Crystal; Space group; System; Method; Result; observed
Ag2ScAlO4; P-6m2, hexagonal; SL with (m, n) = (2, 2); DFT-PBEsol; volume 12.3 Å3/atom; -
TiZrO4; Pmc21, orthorhombic; -; WC; calculated E_g 2.76 eV; TiZrO4 (alloy, Pbcn): band gap = 3.65 eV (diffuse reflectance at room temperature)